Computed values

| Formula | Symmetry | Case | Functional | Remark | Result | experiment |
|---|---|---|---|---|---|---|
| V2Mn3Al | Cmmm | - | PET-OMat-S (machine-learned potential) | - | G_VRH 96.88 GPa; VRH-averaged elastic modulus E 235.7 GPa; ν (Hill average) 0.216; longitudinal wave velocity of the polycrystalline aggregate 6.354 km s⁻¹; shear sound speed (polycrystalline) 3.822 km s⁻¹; Debye temperature (elastic) 545.8 K | - |
| C₄Br₄S₃ | P1̄, #2 | constrained to the C₄Cl₄S₃ lattice | rVV10 | - | G_VRH 10.74 GPa; VRH-averaged elastic modulus E 28.69 GPa; ν (Hill average) 0.335 | - |
| PtSrBr₆ | R3̄, #148 | - | PBEsol | - | G_VRH 8.88 GPa; VRH-averaged elastic modulus E 23.86 GPa; c11 37.62 GPa; c12 16.97 GPa; c13 19.36 GPa | - |
| ordered Cd₀.₂₅Hg₀.₇₅S₀.₂₅Te₀.₇₅ | Amm2, #38 | constrained to the MgHg₃STe₃ lattice | PET-OMat-S (machine-learned potential) | - | G_VRH 11.90 GPa; VRH-averaged elastic modulus E 32.37 GPa; ν (Hill average) 0.360; longitudinal wave velocity of the polycrystalline aggregate 2.797 km s⁻¹; shear sound speed (polycrystalline) 1.308 km s⁻¹; Debye temperature (elastic) 135.8 K | - |
| Nb₄Ti₃N₇ | R3̄m, #166 | - | PET-OMat-S (machine-learned potential) | - | G_VRH 116.8 GPa; VRH-averaged elastic modulus E 307.0 GPa; c11 419.7 GPa; c12 167.6 GPa; c13 229.4 GPa; c33 386.4 GPa | - |
| Mn2PdNi6 | C2/m | - | SevenNet-0 (machine-learned potential) | - | G_VRH 48.22 GPa; VRH-averaged elastic modulus E 131.0 GPa; ν (Hill average) 0.358; longitudinal wave velocity of the polycrystalline aggregate 4.952 km s⁻¹; shear sound speed (polycrystalline) 2.328 km s⁻¹; Debye temperature (elastic) 342.8 K | - |
| Cd₂MgSSe₂ | Imm2, #44 | - | vdW-DF2 | - | G_VRH 14.58 GPa; VRH-averaged elastic modulus E 39.72 GPa; ν (Hill average) 0.362; longitudinal wave velocity of the polycrystalline aggregate 4.001 km s⁻¹; shear sound speed (polycrystalline) 1.863 km s⁻¹ | - |
| CrLaO₃ | Imma, #74 | - | PBEsol | - | G_VRH 52.34 GPa; VRH-averaged elastic modulus E 143.9 GPa; highest spin magnetic moment among all atomic sites 2.268 Bohr magnetons; ν (Hill average) 0.375; longitudinal wave velocity of the polycrystalline aggregate 6.125 km s⁻¹ | CrLaO3 (Pnma): ordered moment 2.8 μB (for Cr, give or take 0.2) |
| Ni₈CoFe₃ | C2/m, #12 | - | MACE-MPA-0 (machine-learned potential) | - | G_VRH 101.1 GPa; VRH-averaged elastic modulus E 260.7 GPa; ν (Hill average) 0.289; longitudinal wave velocity of the polycrystalline aggregate 6.290 km s⁻¹; shear sound speed (polycrystalline) 3.426 km s⁻¹; Debye temperature (elastic) 508.9 K | - |
| VO₂ | C2/m, #12 | - | MACE-MPA-0 (machine-learned potential) | - | G_VRH 53.70 GPa; VRH-averaged elastic modulus E 143.9 GPa; ν (Hill average) 0.340; longitudinal wave velocity of the polycrystalline aggregate 7.276 km s⁻¹; shear sound speed (polycrystalline) 3.583 km s⁻¹; Debye temperature (elastic) 539.0 K | VO2.00 (alloy): Debye temperature 700 K (powder, calorimetric, from heat capacity at 150 K, semiconducting phase) |
| Mn₂Ni₃Co | P3m1, #156 | - | MACE-MPA-0 (machine-learned potential) | - | G_VRH 82.79 GPa; VRH-averaged elastic modulus E 214.3 GPa; c11 311.9 GPa; c12 124.8 GPa; c13 81.18 GPa; c33 361.8 GPa | - |
| TaRb₃SeTe₃ | R3m, #160 | - | PET-OMat-S (machine-learned potential) | - | G_VRH 4.52 GPa; VRH-averaged elastic modulus E 11.89 GPa; c11 16.30 GPa; c12 6.70 GPa; c13 7.98 GPa; c33 20.06 GPa | - |
| Ga₄CoPtSc₂ | Amm2, #38 | - | MACE-MPA-0 (machine-learned potential) | - | G_VRH 49.12 GPa; VRH-averaged elastic modulus E 128.7 GPa; ν (Hill average) 0.310; longitudinal wave velocity of the polycrystalline aggregate 4.748 km s⁻¹; shear sound speed (polycrystalline) 2.491 km s⁻¹; Debye temperature (elastic) 326.9 K | - |
| PbNiBr₆ | R3̄, #148 | - | optB88-vdW | - | G_VRH 10.62 GPa; VRH-averaged elastic modulus E 28.59 GPa; c11 46.15 GPa; c12 22.40 GPa; c13 23.83 GPa; c33 46.70 GPa | - |
| FeCu₄Si₂S₇ | C2, #5 | - | MACE-MPA-0 (machine-learned potential) | not the ground state | G_VRH 30.55 GPa; VRH-averaged elastic modulus E 80.81 GPa; ν (Hill average) 0.323; longitudinal wave velocity of the polycrystalline aggregate 5.485 km s⁻¹; shear sound speed (polycrystalline) 2.807 km s⁻¹; Debye temperature (elastic) 356.8 K | - |
| BaSrScRuO6 | F-43m | - | SevenNet-0 (machine-learned potential) | not the ground state | G_VRH 68.29 GPa; VRH-averaged elastic modulus E 176.7 GPa; c11 238.0 GPa; c12 95.22 GPa; c44 66.30 GPa; ν (Hill average) 0.294 | - |
| HfTi3C2N2 | R-3m | - | PET-OMat-S (machine-learned potential) | - | G_VRH 169.6 GPa; VRH-averaged elastic modulus E 415.1 GPa; c11 479.6 GPa; c12 139.8 GPa; c13 139.6 GPa; c33 459.2 GPa | - |
| Li4Pd2GaAl | P-6m2 | - | PET-OMat-S (machine-learned potential) | - | G_VRH 14.50 GPa; VRH-averaged elastic modulus E 39.55 GPa; c11 104.0 GPa; c12 69.31 GPa; c13 30.43 GPa; c33 41.71 GPa | - |
| Al₇P₃As₃Sb | Imm2, #44 | - | PET-OMAD-S (machine-learned potential) | - | G_VRH 35.89 GPa; VRH-averaged elastic modulus E 92.12 GPa; ν (Hill average) 0.283; hardness (Vickers, empirical estimate) 5.420 GPa; longitudinal wave velocity of the polycrystalline aggregate 5.995 km s⁻¹; shear sound speed (polycrystalline) 3.297 km s⁻¹ | - |
| AlIn₃NP₃ | Amm2, #38 | - | GFN1-xTB (tight binding) | - | G_VRH 22.00 GPa; VRH-averaged elastic modulus E 58.30 GPa; ν (Hill average) 0.325; hardness (Vickers, empirical estimate) 3.322 GPa; longitudinal wave velocity of the polycrystalline aggregate 4.389 km s⁻¹; shear sound speed (polycrystalline) 2.233 km s⁻¹ | - |
| KNa2P | Pmmn | - | PBEsol | - | G_VRH 10.71 GPa; VRH-averaged elastic modulus E 26.69 GPa; ν (Hill average) 0.246; longitudinal wave velocity of the polycrystalline aggregate 4.257 km s⁻¹; shear sound speed (polycrystalline) 2.471 km s⁻¹ | - |
| HfLi₂K₂Se₄ | C2/m, #12 | - | r2SCAN | - | G_VRH 22.02 GPa; VRH-averaged elastic modulus E 54.46 GPa; ν (Hill average) 0.237; longitudinal wave velocity of the polycrystalline aggregate 3.780 km s⁻¹; shear sound speed (polycrystalline) 2.220 km s⁻¹ | - |
| Ti₃C₂N | Immm, #71 | - | PET-OMat-S (machine-learned potential) | - | G_VRH 177.4 GPa; VRH-averaged elastic modulus E 429.8 GPa; ν (Hill average) 0.211; longitudinal wave velocity of the polycrystalline aggregate 9.812 km s⁻¹; shear sound speed (polycrystalline) 5.937 km s⁻¹; Debye temperature (elastic) 907.2 K | - |
| Al₃Ni₂Co | P3̄m1, #164 | - | PET-OMat-S (machine-learned potential) | - | G_VRH 59.78 GPa; VRH-averaged elastic modulus E 159.5 GPa; c11 290.0 GPa; c12 111.4 GPa; c13 78.85 GPa; c33 321.5 GPa | - |
| AlGa3Te6 | R-3 | - | MACE-MPA-0 (machine-learned potential) | - | G_VRH 14.20 GPa; VRH-averaged elastic modulus E 37.34 GPa; c11 57.23 GPa; c12 27.77 GPa; c13 21.00 GPa; c33 49.86 GPa | - |
| Ga3AlPSb3 | Pmm2 | - | PET-MAD-S 1.6 (machine-learned potential) | - | G_VRH 34.41 GPa; VRH-averaged elastic modulus E 85.64 GPa; ν (Hill average) 0.245; hardness (Vickers, empirical estimate) 5.195 GPa; longitudinal wave velocity of the polycrystalline aggregate 4.544 km s⁻¹; shear sound speed (polycrystalline) 2.642 km s⁻¹ | - |
| NiMn₃Y₂Si₄ | P4̄m2, #115 | - | PET-OMat-S (machine-learned potential) | - | G_VRH 78.39 GPa; VRH-averaged elastic modulus E 196.9 GPa; c11 212.1 GPa; c12 100.4 GPa; c13 93.57 GPa; c33 210.7 GPa | - |
| ZnBe₂Se₂Te | I4̄m2, #119 | - | PBEsol | - | G_VRH 39.35 GPa; VRH-averaged elastic modulus E 98.85 GPa; c11 127.1 GPa; c12 25.18 GPa; c13 49.54 GPa | - |
| Ag₂Ba₃Sb₄ | C2/m, #12 | - | r2SCAN | - | G_VRH 19.77 GPa; VRH-averaged elastic modulus E 50.36 GPa; ν (Hill average) 0.274; longitudinal wave velocity of the polycrystalline aggregate 3.221 km s⁻¹; shear sound speed (polycrystalline) 1.798 km s⁻¹; Debye temperature (elastic) 184.7 K | - |
| BiSbO₄ | Cmmm, #65 | - | r2SCAN | - | G_VRH 64.10 GPa; VRH-averaged elastic modulus E 169.9 GPa; ν (Hill average) 0.326; longitudinal wave velocity of the polycrystalline aggregate 5.690 km s⁻¹; shear sound speed (polycrystalline) 2.894 km s⁻¹ | - |
| ordered SrSnSe₀.₅S₁.₅ | I4/mmm, #139 | - | PET-MAD-S 1.6 (machine-learned potential) | - | G_VRH 29.22 GPa; VRH-averaged elastic modulus E 73.90 GPa; c11 123.2 GPa; c12 18.06 GPa; c13 17.74 GPa; c33 117.7 GPa | - |
| TaSn₂VO₈ | Immm, #71 | - | MACE-MPA-0 (machine-learned potential) | - | G_VRH 76.39 GPa; VRH-averaged elastic modulus E 200.6 GPa; ν (Hill average) 0.313; longitudinal wave velocity of the polycrystalline aggregate 6.410 km s⁻¹; shear sound speed (polycrystalline) 3.346 km s⁻¹; Debye temperature (elastic) 485.3 K | - |